First-principles data

1. PdThSe2 (palladium thorium selenide) (#156): rev-vdW-DF2 net magnetization 0.00 μ_B/atom
2. Fe9O10 (iron oxide) (#2): r2SCAN+U net magnetization 0.32 μ_B/atom
3. Ca2BiMnO6 (Cmc21): DFT-HSE06 (remark: the magnetic order is undecided) net magnetization 0.20 μ_B/atom
4. K4Hf5O12 (P-3m1): DFT-r2SCAN net magnetization 0.00 μ_B/atom
5. Ta3Ge (I-4): DFT-r2SCAN net magnetization 0.00 μ_B/atom
6. Sr2OF2 (P-3m1): DFT-r2SCAN net magnetization 0.00 μ_B/atom
7. Ca5Ga2N4 (Cmce): DFT-r2SCAN (remark: the magnetic order is undecided) net magnetization 0.06 μ_B/atom
8. Nb2FeB2 (niobium iron boride) (#127): DFT-r2SCAN net magnetization 0.00 μ_B/atom
9. AlAgGeTe4 (#82): r2SCAN+rVV10 net magnetization 0.00 μ_B/atom
10. ScNi4Au intermetallic (#216): DFT-r2SCAN (remark: the magnetic order is undecided) net magnetization 0.20 μ_B/atom
11. Mn3Ni intermetallic (#139): DFT-r2SCAN net magnetization 1.02 μ_B/atom
12. EuZnGe (europium zinc germanide) (#194): DFT-r2SCAN net magnetization 2.34 μ_B/atom; vs measured: saturation moment per atom = 2.333 μB (hexagonal ZrBeSi-type, single crystal, in a saturating field, 1.8 K, SQUID magnetometry)
13. anti-K2NiF4-type Ca4P2O: r2SCAN+rVV10 net magnetization 0.00 μ_B/atom
14. Cu9S5 (R-3m): r2SCAN+rVV10 net magnetization 0.00 μ_B/atom
15. Ru3Al2Si (ruthenium aluminum silicide) (#65): DFT-r2SCAN net magnetization 0.00 μ_B/atom
16. Pd3Bi2S2 (I213): DFT-r2SCAN net magnetization 0.00 μ_B/atom
17. TbTe (Fm-3m): r2SCAN+rVV10 (remark: 4f moments left out) net magnetization 0.00 μ_B/atom
18. LuRh (Pm-3m): DFT-r2SCAN net magnetization 0.00 μ_B/atom
19. HfV2B2 (hafnium vanadium boride) (#139): DFT-r2SCAN net magnetization 0.00 μ_B/atom
20. IrSb (iridium antimonide) (#194): DFT-r2SCAN net magnetization 0.00 μ_B/atom
21. NiGa2 intermetallic (#139): r2SCAN+rVV10 net magnetization 0.00 μ_B/atom
22. SrCo2H6 (Pmma): DFT-r2SCAN net magnetization 0.00 μ_B/atom
23. Rb7NbAs4 (rubidium niobium arsenide) (#31): r2SCAN+rVV10 net magnetization 0.00 μ_B/atom
24. FeCo4Ni4 intermetallic (#164): DFT-r2SCAN net magnetization 1.43 μ_B/atom
25. Zr3AsTe3 (#11): DFT-r2SCAN net magnetization 0.00 μ_B/atom
26. Mg14AlSn intermetallic (#187): DFT-r2SCAN net magnetization 0.00 μ_B/atom
27. HfSnO4 (hafnium tin oxide) (#13): DFT-r2SCAN net magnetization 0.00 μ_B/atom
28. B2 CaCd (Pm-3m): r2SCAN+rVV10 net magnetization 0.00 μ_B/atom
29. Nb3Rh intermetallic (#223): DFT-r2SCAN net magnetization 0.00 μ_B/atom
30. diarsenic pentaselenide (#43): r2SCAN+rVV10 net magnetization 0.00 μ_B/atom
31. ThNi2In2 intermetallic (#11): DFT-r2SCAN net magnetization 0.00 μ_B/atom
32. LiSb3O4Cl2 (Amm2): r2SCAN+rVV10 net magnetization 0.00 μ_B/atom